First-principles data

Task: estimate the r2SCAN result for PdAu3Ga6 [P3m1, no. 156].
Answer: electronic DOS in a window of about ±0.2 eV centered on the Fermi energy 0.301 states/eV per atom

Task: estimate the AM05 result for In3GaAsSb3 [R3m] (remark: doubtful: it includes the strain energy of another functional's geometry).
Answer: enthalpy of formation -0.13 eV per atom

Task: estimate the PBEsol result for silica [Cc, no. 9] ((001) biaxial strain, ε = +1.5%) (remark: doubtful).
Answer: hole effective mass (harmonic mean over directions) 2.501 m_0

Q: What does rev-vdW-DF2 give for MnSnS4 [P2/m, no. 10] (non-spin-polarized)?
A: The V/N is 18.6 Å³/atom.

Task: estimate the r2SCAN result for OsRuRh8 [P2/m, no. 10] ((100) biaxial strain, ε = -2%).
Answer: longest center-to-vertex distance in the Os coordination polyhedron 2.696 Å and lattice strain perpendicular to the (100) planes 1.166 %

Task: estimate the GW (G0W0@r²SCAN) result for CaInCl3 [R3m, no. 160].
Answer: theoretical Eg (direct) 6.119 eV

Q: What does HSE06 give for ordered Zr0.75Ti0.25Se2 [Cmmm, no. 65] (uniaxial [010] strain of +3%)?
A: The V/N is 26.0 Å³/atom.

Q: What does r2SCAN give for Sr4Ca4Mg3Ag [P1, no. 1]?
A: The electronic DOS in a window of about ±0.4 eV centered on the Fermi energy is 0.980 states/eV per atom.

Q: What does AM05 give for LuFeNO [P4/mmm, no. 123] (moments aligned ↑↑↓↓)?
A: The total magnetic moment per atom is 0.00 μ_B/atom.

Task: estimate the PBEsol result for HfZrTi2Pd2 [P4mm, no. 99].
Answer: V/N 17.3 Å³/atom

Task: estimate the EAM (force field) result for CoCu5 [P4/mmm, no. 123].
Answer: V/N 11.7 Å³/atom

Q: What does HSE06 give for Pt3Mn4 [R3, no. 146] (under an applied pressure of 15 GPa) (remark: not the ground state)?
A: The electronic DOS in a window of about ±0.2 eV centered on the Fermi energy is 0.401 states/eV per atom, the spin polarisation of the electronic states near the Fermi level is -33.31 % and the maximum spin magnetic moment on a single atom is 4.215 Bohr magnetons.

Task: estimate the r2SCAN result for MnAg2Sn [Fm-3m, no. 225].
Answer: electronic DOS in a window of about ±0.2 eV centered on the Fermi energy 0.251 states/eV per atom, average electron speed at the Fermi level 8.844 10⁵ m/s, spin polarisation of the electronic states near the Fermi level -22.86 %, stiffness matrix element C11 76.41 GPa, stiffness matrix element C12 90.86 GPa and stiffness matrix element C44 43.65 GPa

Task: estimate the HISS result for Ag3In5 [Cm] (remark: doubtful).
Answer: electronic DOS in a window of about ±0.2 eV centered on the Fermi energy 0.286 states/eV per atom

Q: What does r²SCAN+rVV10 give for Pb4Ga4GeS12 [P-42_1c, no. 114] ((001) biaxial strain, ε = +2.4%)?
A: The E_strain is 6.063 meV per atom and the average in-plane normal stress (+ tensile, − compressive) is 1.622 GPa.

Task: estimate the r2SCAN result for CsRbHgTe [P-43m, no. 215].
Answer: enthalpy of formation -0.92 eV per atom

Q: What does PBEsol give for BaAgAlF6 [P312] (at 6 GPa)?
A: The strong-absorption onset (α = 10 μm⁻¹) is 6.418 eV, the reflectance R at λ = 589 nm is 4.924 %, the optical constant n at 589 nm is 1.570, the extinction coefficient k at 589 nm is 0.000, the optical constant n at 193 nm is 1.886 and the extinction coefficient k at 193 nm is 0.150.

Task: estimate the HSE06 result for WCo7 [Fm-3m, no. 225].
Answer: electronic DOS in a window of about ±0.2 eV centered on the Fermi energy 0.445 states/eV per atom, spin polarisation of the electronic states near the Fermi level 48.70 % and maximum spin magnetic moment on a single atom 1.906 Bohr magnetons

Q: What does r2SCAN give for Cu6V2S4TeSe3 [Cm, no. 8] ((001) biaxial strain, ε = +0.5%)?
A: The hole effective mass (harmonic mean over directions) is 0.576 m_0, the E_strain is 0.163 meV per atom and the average in-plane normal stress (+ tensile, − compressive) is 0.373 GPa.

Q: What does r²SCAN+D3(BJ) give for selenium [C2/c, no. 15] ((001) biaxial strain, ε = +0.5%)?
A: The V/N is 29.6 Å³/atom.
As measured, unstrained Se (P21/c) has a volume of 29.81 Å³/atom (299 K, diffraction).

Task: estimate the LDA result for carbon dioxide-III (under an applied pressure of 4 GPa).
Answer: hole effective mass (harmonic mean over directions) 1.931 m_0

Task: estimate the PET-OMAD-S (machine-learned potential) result for Al5Ga3P6Sb2 [Cm, no. 8].
Answer: bulk modulus K 70 GPa

Q: What does r2SCAN give for CsSbTe2 [R3m]?
A: The enthalpy of formation is -0.61 eV per atom.

Task: estimate the HSE06 result for W2GaC [R-3m] (on the lattice of Nb2GaC).
Answer: electronic DOS in a window of about ±0.2 eV centered on the Fermi energy 0.744 states/eV per atom, average electron speed at the Fermi level 4.482 10⁵ m/s, stiffness matrix element C11 183.8 GPa, stiffness matrix element C12 116.0 GPa, stiffness matrix element C13 111.0 GPa and stiffness matrix element C33 234.1 GPa

Q: What does SCAN+rVV10 give for Ca3Sc2O7 [I4/mmm, no. 139] (remark: doubtful: the average over energy may be far from the value at the Fermi level itself, and can even change the other way)?
A: The electronic DOS in a window of about ±0.4 eV centered on the Fermi energy is 0.828 states/eV per atom.

Q: What does r2SCAN give for BaZnSb2 [P4/nmm, no. 129]?
A: The V/N is 30.4 Å³/atom.

Task: estimate the LMBJ result for CuCdHgGaS4 [I-4, no. 82] (using the CuCdHgGaSe4 cell parameters).
Answer: theoretical bandgap 0.37 eV

Q: What does PBEsol give for cesium tin bromide [P4/mbm, no. 127]?
A: The median energy of optical transitions is 3.628 eV.

Task: estimate the MACE-MPA-0 (machine-learned potential) result for K2MnBr4 [I4/mmm] (remark: not the ground state).
Answer: bulk modulus K 17 GPa

Q: What does AM05 give for Mg5RhAg [P4/mmm]?
A: The electronic DOS in a window of about ±0.2 eV centered on the Fermi energy is 0.422 states/eV per atom, the GH is 25.91 GPa, the VRH Young's modulus is 68.15 GPa, the stiffness matrix element C11 is 106.2 GPa, the stiffness matrix element C12 is 28.48 GPa and the stiffness matrix element C13 is 51.96 GPa.

Q: What does HSE06 give for In5Te6 [C2/m, no. 12]?
A: The electronic DOS in a window of about ±0.4 eV centered on the Fermi energy is 0.265 states/eV per atom.

Task: estimate the PET-OMat-S (machine-learned potential) result for Hf3Al [Pm-3n, no. 223].
Answer: GH 55.85 GPa, VRH Young's modulus 142.9 GPa, stiffness matrix element C11 219.5 GPa, stiffness matrix element C12 52.10 GPa, stiffness matrix element C44 42.38 GPa and Poisson's ratio νH in the Hill approximation 0.279